Simulation summary

When FeCo4Ge3 (P4/mmm) is calculated with GGA-PBEsol, the volume is 12 Å³/atom. We ran GGA-PBEsol on orthorhombic Mn$_{2}$N (Pnnm) and found that its density of states within about 0.2 eV of the Fermi level is 0.817 states/eV per atom, its spin polarisation near the Fermi level is 7.25 %, its shear modulus (Hill average) is 114.0 GPa, its Young's modulus (Hill average) is 294.8 GPa, its largest spin moment on one atom is 1.677 μB and its Poisson's ratio (Hill average) is 0.293. In experiments on Mn2N (ξ-Fe2N type, Pbcn), the ordered moment is 1.4 μB (for Mn, 230 K, neutron diffraction). When Mg2Hg2SSe3 (P3m1) is calculated with SCAN, the volume is 27 Å³/atom. We ran MACE-MPA-0 (machine-learned potential) on tetragonal Mo$_{2}$Ta$_{3}$W (P4/mmm) and found that its bulk modulus is 281 GPa. We ran DFT-LDA on cubic inverse perovskite Ca$_{3}$OSi and found that its highest zone-centre vibration of the computed cell is 411.9 cm⁻¹. We ran r2SCAN+D3(BJ) on monoclinic AgAuBr$_{4}$ (C2/c) and found that its hole mass (harmonic mean over directions) is 1.004 m_e and its highest zone-centre vibration of the computed cell is 240.3 cm⁻¹. We ran r2SCAN+rVV10 on orthorhombic ordered Cs$_{0.5}$Rb$_{1.5}$CoO$_{2}$ (Amm2) (remark: doubtful) and found that its hole mass (harmonic mean over directions) is 1.187 m_e. When orthorhombic ordered Si$_{0.5}$Ge$_{0.5}$ (Fmmm) (pressure: 1 GPa) is calculated with BEEF-vdW (remark: without LO-TO splitting), the top optical phonon is 482 cm-1. In experiments on Si0.5Ge0.5 (diamond-type random alloy, Fd-3m), the highest zone-centre phonon is 490 cm⁻¹ (film, 300 K, Raman scattering). We ran r²SCAN on orthorhombic O$_{4}$ScW (Cmmm) and found that its elastic Debye temperature is 538.9 K. When monoclinic Br$_{6}$Cs$_{2}$FrK$_{3}$ (C2/m) is calculated with HSE, the theoretical band gap is 5.3 eV. We ran HSE on Na4Be4AsP3 (Imm2) and found that its volume is 17 Å³/atom. We ran GGA-PBEsol on trigonal CsSbSn (P3m1) and found that its theoretical band gap is 0.4 eV. We ran GGA-PBEsol on cubic AuInZr (F$\bar{4}$3m) and found that its theoretical band gap is 0.5 eV. When trigonal Al$_{2}$Ba$_{3}$ (P$\bar{3}$m1) (same cell size and shape as Ba$_{3}$Mg$_{2}$) is calculated with r²SCAN, the mean distance to the nearest neighbour is 3.592 Å and the mean distance from the Al site to its 11 nearest neighbours is 3.883 Å. We ran r²SCAN on tetragonal SbTiZr (I4/mmm) and found that its lattice constant a is 4.084 Å, its lattice constant c is 15.12 Å, its density is 6.869 g/cm³, its mean distance to the nearest neighbour is 2.803 Å and its mean distance from Sb to its 9 nearest neighbours is 2.944 Å. We ran GGA-PBEsol on monoclinic CsInSe$_{2}$ (C2/c) and found that its energy of formation is -0.9 eV/atom. We ran HISS on Ni2Co3Pd (P-6m2) (-1% biaxial strain in the (11-20) plane) (remark: doubtful: the cell isn't fully relaxed) and found that its net moment is 1.3 μB/atom. We ran DFT-LDA on monoclinic ordered GeS$_{0.5}$Te$_{1.5}$ (Cm) (remark: without LO-TO splitting) and found that its top optical phonon is 369 cm-1. We ran GGA-PBEsol on tetragonal ordered TiCuSiAs$_{0.5}$P$_{0.5}$ (P4mm) and found that its elastic constant C33 is 190.9 GPa, its elastic constant C44 is 90.76 GPa, its Poisson's ratio (Hill average) is 0.248, its longitudinal speed of sound in a polycrystal is 6.684 km/s, its transverse speed of sound in a polycrystal is 3.869 km/s and its elastic Debye temperature is 534.0 K. When In4BAs2PSb2 (Cm) (-1.6% biaxial strain in the (001) plane) is calculated with GGA-PBEsol, the volume is 26 Å³/atom. We ran r²SCAN on trigonal ordered Mg$_{0.25}$Zn$_{0.75}$Se$_{0.5}$Te$_{0.5}$ (P3m1) (-2.4% (0001) biaxial strain) and found that its energy relative to the unstrained cell is 10.07 meV/atom and its mean in-plane stress, positive in tension is -2.610 GPa. When tetragonal CaGaN$_{3}$Sr$_{2}$ (P4/mmm) (sheared by +3.6% between the [110] and [001] axes) is calculated with r2SCAN0, the theoretical band gap is 1.2 eV. We ran GFN1-xTB (tight binding) on rhombohedral NTi$_{3}$ (R$\bar{3}$c) and found that its lowest optical phonon at the zone centre (negative if imaginary) is 160.7 cm⁻¹. When HfTi4Mn (C2/m) is calculated with r²SCAN, the lowest optical phonon at the zone centre (negative if imaginary) is 113.1 cm⁻¹. We ran GGA-PBEsol on triclinic ordered Al$_{0.5}$Ga$_{1.5}$Se$_{3}$ (P1) and found that its theoretical band gap is 1.1 eV. When cubic CoRuTaZn (F$\bar{4}$3m) is calculated with r2SCAN+rVV10, the density of states within about 0.2 eV of the Fermi level is 0.127 states/eV per atom. We ran GGA-PBEsol on tetragonal GeIn$_{3}$ (I4/mmm) and found that its energy of formation is 0.1 eV/atom. When tetragonal Br$_{4}$Rb$_{2}$S (I4/mmm) is calculated with HSE, the volume is 39 Å³/atom. We ran DFT-LDA on tetragonal CuTi$_{5}$ (P4/mmm) and found that its volume is 15 Å³/atom. When tetragonal Au$_{2}$InPd$_{2}$Sb (P$\bar{4}$m2) is calculated with r²SCAN, the density of states within about 0.2 eV of the Fermi level is 0.504 states/eV per atom, the Drude plasma energy (mean over directions) is 4.123 eV, the Drude plasma energy (in the basal plane) is 4.348 eV, the Drude plasma energy (along c) is 3.630 eV, the resistivity times mean free path, ρλ (mean over directions) is 15.82 10⁻¹⁶ Ω m² and the resistivity times mean free path, ρλ (in the basal plane) is 15.59 10⁻¹⁶ Ω m². We ran r²SCAN on LuSc2Co3C6 (C2) and found that its density of states within about 0.4 eV of the Fermi level is 0.399 states/eV per atom, its highest zone-centre vibration of the computed cell is 1365 cm⁻¹ and its energy of mixing from ScCoC2 and LuCoC2 in the Amm2 structure is 6.525 meV/atom. We ran MACE-MPA-0 (machine-learned potential) on rhombohedral HfNa$_{2}$O$_{6}$S (R$\bar{3}$) and found that its shear modulus (Hill average) is 85.49 GPa, its Young's modulus (Hill average) is 220.2 GPa, its elastic constant C11 is 298.2 GPa, its elastic constant C12 is 126.5 GPa, its elastic constant C13 is 107.7 GPa and its elastic constant C33 is 279.5 GPa.